Simulation summary

Experimentally, NdS (Fm-3m) has a = 5.69 Å (NaCl type) and a density of 6.23 g/cm³ (x-ray). PBE predicts that neodymium monosulfide [Fm-3m] has an a of 5.783 angstrom, a ρ of 6.055 g/cc, a mean distance to the closest neighbouring atom of 2.892 angstrom, a minimum first-shell distance around Nd of 2.892 angstrom and a first-shell Nd bond distance (max.) of 2.892 angstrom.
PBEsol gives Fe3Li3Se4 [Cm] (under biaxial strain of -3% in the (001) plane) a volume per atom of 17.2 Å3/atom.
In the lab, unstrained Ag2Te (P21/c) shows a volume of 22.61 Å³/atom (diffraction). PBEsol predicts that β-Ag2Te [P21/c] (-1.5% biaxial strain in the (001) plane) has a volume per atom of 21.6 Å3/atom.
B3LYP gives LaN3O6 [R3m] (under biaxial strain of -1.2% in the (0001) plane) a theoretical bandgap of 4.45 eV.
GFN1-xTB (tight binding) gives WMo3Se8 [P-6m2] (remark: doubtful: it relaxed to a cell whose proportions differ from the given one's by over 8%) a volume per atom of 19.7 Å3/atom.
optB88-vdW predicts that MgGePb2N4 [Ama2] has a volume per atom of 16.4 Å3/atom.
PBEsol gives Ru5Ir [P-6m2] (+1.6% uniaxial strain along [1-100]) a volume per atom of 13.5 Å3/atom.
r2SCAN gives ZrNbO4 [P21212] a volume per atom of 12.2 Å3/atom.